Simulation summary

CuFe2IO6 (R3) by hybrid DFT (HSE06) (remark: without LO-TO splitting) => highest Γ-point phonon frequency 714 cm^-1
HfYB4 (Pmmm) by DFT (r2SCAN) => enthalpy of formation -0.83 eV per atom
ZrTiSe4 (P2/m), +3% biaxial strain in the (100) plane, other dimensions held by rVV10 (remark: without LO-TO splitting) => highest Γ-point phonon frequency 247 cm^-1
NiCu₄ (I4/m, tetragonal), -2.4% biaxial strain in the (001) plane by DFT-PBEsol => lowest optical-branch frequency at the BZ center (negative for an imaginary mode) 179.3 cm^-1
Au2AgZn (C2/m) by SevenNet-0 (machine-learned potential) (remark: doubtful: it relaxed to a cell whose proportions differ from the given one's by over 8%) => volume per atom 17.3 Å³/atom
MgAu₂S₄ (I4₁/a, tetragonal) by r²SCAN+D3(BJ) (remark: doubtful) => relative permittivity εr (electronic contribution, averaged over directions) 10.96, n∞ (orientational average) 3.310
CaZr₂Ni₂ (I4/mmm, tetragonal) by DFT (r2SCAN) (remark: without LO-TO splitting) => highest Γ-point phonon frequency 260 cm^-1
HfSb2 (P4/nmm) by vdW-DF-cx => volume per atom 23.8 Å³/atom; vs experimental value: HfSb2 (Pnnm): volume 24.00 Å³/atom (diffraction)
V₂CGe MAX phase by DFT-PBEsol => phonon contribution to the basal-plane electrical resistivity at 300 K 20.44 uOhm cm, e-ph resistivity at 300 K (I ∥ c) 29.09 uOhm cm, λ 0.442, electronic MFP λe (T = 300 K) 4.922 nm; vs experimental value: resistivity 36 μΩ cm (300 K)
In₂Ga₂AsSb₃ (Pmm2, orthorhombic) by DFT (r2SCAN) (remark: without LO-TO splitting) => highest Γ-point phonon frequency 225 cm^-1
SrAu2GeS2Se2 (C2) by hybrid DFT (HSE06) => enthalpy of formation -0.76 eV per atom
Cs4AuHCl2 (P2/m), +1.5% uniaxial strain along [010], other dimensions held by PET-MAD-S 1.6 (machine-learned potential) => total energy per atom referenced to zero strain 0.652 meV/atom, uniaxial stress (tension positive) 0.297 GPa